Computed values

When the (11-20) surface of InTeS2 (space group R-3m) (thickness t = 13.2 Å) is calculated with SevenNet-l3i5 (machine-learned potential), the surface energy is 0.16 J/m².
We ran PET-MAD-S 1.6 (machine-learned potential) on Al5P2As3 (space group C2) and found that its elastic Debye temperature is 433.8 K.
We ran PBEsol on the zirconium gallium nitride Zr10Ga6N (space group P-31m) and found that its density of states within about 0.4 eV of the Fermi level is 0.833 states/eV per atom.
When C substituting for N in HfTiN2 (space group R-3m) (1 in 14) is calculated with PBEsol, the density of states within about 0.4 eV of the Fermi level is 0.375 states/eV per atom.
When the neutral Cu_Ru defect in RuCu3Al4 intermetallic (space group P4/mmm) (32-atom cell, μi = μi(pure element)) is calculated with r2SCAN, the formation energy is 1.07 eV.
When TaNb2MoW12 (space group Fmmm) is calculated with PBEsol, the formation energy is -0.05 eV per atom.
When the (001) surface of Sn2GeSi (space group P2_1/m) (hydrogen-terminated film, 20.9 Å thick) is calculated with HSE12s, the ionization potential is 4.70 eV.
We ran optB88-vdW on the barium copper cadmium sulfide Ba2Cu2Cd2S5 (space group C2/m) and found that its hole mass (harmonic mean over directions) is 0.627 m_e.
When the Sn_Si defect in calcium lanthanum gallium silicide CaLaGaSi (space group Amm2) (substitution level 1/7) is calculated with BEEF-vdW, the density of states within about 0.4 eV of the Fermi level is 0.565 states/eV per atom.
When a free-standing 2D crystal of Mn2GeBr6 (space group C2/m) (1L) is calculated with vdW-DF-C09, the net magnetic moment is 1.11 μB per atom.
We ran rMS-RPBEl on the (11-20) surface of gold bismuth antimonide AuBi2Sb (space group R-3m) (thickness t = 10.7 Å) and found that its work function is 4.18 eV.
We ran HISS on the (10-10) surface of aluminum niobium carbide AlNbC2 (space group R-3m) (thickness t = 9.0 Å) (remark: doubtful: it includes the strain energy of another functional's geometry) and found that its surface energy is 3.46 J/m².
We ran PBEsol on the cesium rubidium bromide CsRb4Br5 (space group I4/mmm) and found that its elastic constant C33 is 32.37 GPa, its elastic constant C44 is 3.72 GPa, its Poisson's ratio (Hill average) is 0.291, its longitudinal speed of sound in a polycrystal is 2.522 km/s, its transverse speed of sound in a polycrystal is 1.370 km/s and its elastic Debye temperature is 131.4 K.
We ran EAM (force field) on the (11-20) surface of Ag2CuAl2 (space group R3m) (8.6 Å film) and found that its surface energy is 1.17 J/m².
We ran PET-OMAD-S (machine-learned potential) on the Ti_W defect in hafnium niobium tungsten carbide HfNb3WC5 (space group R3m) (substitution level 1/4) and found that its substitution energy is -2.66 eV.
When the Au_W defect in WO3 (tungsten trioxide) (space group P-42_1m) (with 12.5% gold) is calculated with CAM-B3LYP (remark: doubtful: the moment doesn't fit the electron count, so bands are partly filled on this k-mesh), the computed widest gap near the Fermi level is 2.368 eV, the computed gap between filled and empty levels is 0.000 eV, the net spin moment of the cell is 0.500 μB and the largest spin moment on one atom is 0.092 μB. When undoped WO3 (monoclinic, P21/c) is measured, the band gap is 2.61 eV (powder, UV-vis diffuse reflectance).